{"compound": "ordered MgSe0.5Te0.5", "space_group": "P-6m2", "method": "PET-OMAD-S (machine-learned potential)", "cell volume per atom [Å³ per atom]": 23.0}
{"compound": "rutile stannic oxide(100) surface", "space_group": "P42/mnm", "system": "4.8 Å thin film", "method": "HSE06@PBE", "valence band maximum below the vacuum level [eV]": 9.34, "experiment": "SnO2 (P42/mnm): ionisation energy 7.9 eV"}
{"compound": "copper thiochromite (CuCr2S4)", "space_group": "I41/amd", "system": "neutral O_i defect, simulation box of 28 atoms", "method": "HSE06", "net spin magnetic moment per cell [μB]": 20.19, "largest atomic spin magnetic moment [μB]": 2.746}
{"compound": "Ge4H", "system": "ultrathin sheet, outermost H replaced by Br", "method": "HSE06", "calculated electronic band gap [eV]": 0.68}
{"compound": "PtPdSi2(010) surface", "space_group": "Pmc21", "system": "6.0 Å thin film", "method": "r2SCAN", "remark": "doubtful: it includes the strain energy of another functional's geometry", "γ_surf [J/m²]": 2.04}
{"compound": "Cd2Be2S3Te", "space_group": "P3m1", "system": "(11-20) surface, 5.9 Å film", "method": "MACE-MPA-0 (machine-learned potential)", "γ_surf [J/m²]": 0.05}
{"compound": "In4AlP3SbAs", "space_group": "Pm", "method": "PET-MAD-S 1.6 (machine-learned potential)", "bulk elastic modulus [GPa]": 60}
{"compound": "BaFe2Al9", "space_group": "P6/mmm", "method": "PBEsol", "cell parameter a [Å]": 7.932, "cell parameter along the c axis [Å]": 3.909, "experiment": "a = 8.04, c = 3.89 Å (single crystal, X-ray diffraction)"}
{"compound": "SiO2", "space_group": "I-4", "system": "(110) surface, 6.3 Å film", "method": "r2SCAN", "EA [eV]": 4.51, "experiment": "SiO2 (amorphous): electron affinity 0.9 eV (300 K, approximate)"}
{"compound": "HfZr2CN2(010) surface", "space_group": "Imm2", "system": "6.9 Å thin film", "method": "PBE", "N(E) within ~0.2 eV of E_F [states/eV per atom]": 0.302}
{"compound": "Zn5SeTe4", "space_group": "R3m", "method": "PBE", "remark": "doubtful: it includes the strain energy of another functional's geometry", "E_f [eV per atom]": -0.35}
{"compound": "In2Ga5P5As2", "space_group": "R3m", "method": "PET-OMat-S (machine-learned potential)", "E_f [eV per atom]": -0.32}
{"compound": "NbMo2(100) surface", "space_group": "Fmmm", "system": "6.3 Å thin film", "method": "PBEsol", "nearest-neighbor distance averaged over all atoms [Å]": 2.590, "film thickness (nucleus to nucleus) [Å]": 4.819, "shortest interatomic distance d_min [Å]": 2.550}
{"compound": "HfTa2C3", "space_group": "I4/mmm", "system": "Mn_Hf defect, sublattice concentration 1/5", "method": "PBEsol", "substitution energy [eV]": 3.40}
{"compound": "ilmenite (TiFeO3)", "method": "vdW-DF-cx", "N(E) within ~0.4 eV of E_F [states/eV per atom]": 0.387, "spin polarization ratio near the Fermi energy [%]": -99.65, "largest atomic spin magnetic moment [μB]": 3.567, "experiment": "ordered moment 4 μB (for Fe, approximate, neutron diffraction)"}
{"compound": "Sc3Cu2Ru", "space_group": "P-3m1", "method": "PBE", "E_f [eV per atom]": -0.39}
{"compound": "A15 Nb3Pb", "space_group": "Pm-3n", "system": "In_Pb defect, In doping level: 25%", "method": "LAK", "remark": "doubtful", "N(E) within ~0.4 eV of E_F [states/eV per atom]": 1.059}
{"compound": "spinel ZnGa2O4", "space_group": "Fd-3m", "method": "PBEsol", "mean electronic dielectric constant ε_∞": 4.195, "orientationally averaged refractive index in the long-wavelength limit": 2.048, "signed birefringence (n_ε − n_ω)": 0.000, "experiment": "electronic permittivity 3.78 (single crystal, infrared ellipsometry), refractive index 1.948 (spinel, single crystal, at 600 nm, ellipsometry)"}
{"compound": "HfRu", "system": "(110) film, about 9 Å thick", "method": "LDA", "N(E) within ~0.2 eV of E_F [states/eV per atom]": 0.588}
{"compound": "Pt3PdSi4", "space_group": "P21/m", "method": "PBE", "cell volume per atom [Å³ per atom]": 15.3}
{"compound": "Sn3CuO4", "space_group": "P4mm", "method": "r2SCAN", "remark": "doubtful", "N(E) within ~0.4 eV of E_F [states/eV per atom]": 0.180}
{"compound": "TiSn3Se8", "space_group": "C2/m", "system": "Sb_Se defect (site 3 of 4), Sb doping level: 6.25%", "method": "PBE+D3(BJ)", "N(E) within ~0.4 eV of E_F [states/eV per atom]": 0.276}
{"compound": "SrCaPd2In", "space_group": "Cc", "method": "LDA", "N(E) within ~0.4 eV of E_F [states/eV per atom]": 0.438, "energy of mixing ΔE_mix (reference states: Sr2Pd2In and Ca2Pd2In, both in space group C2/c) [meV per atom]": 8.756}
{"compound": "W2MoCrN4", "space_group": "Cm", "system": "neutral V_W defect (site 2 of 2), simulation box of 24 atoms", "method": "r2SCAN", "remark": "doubtful", "net spin magnetic moment per cell [μB]": 6.616}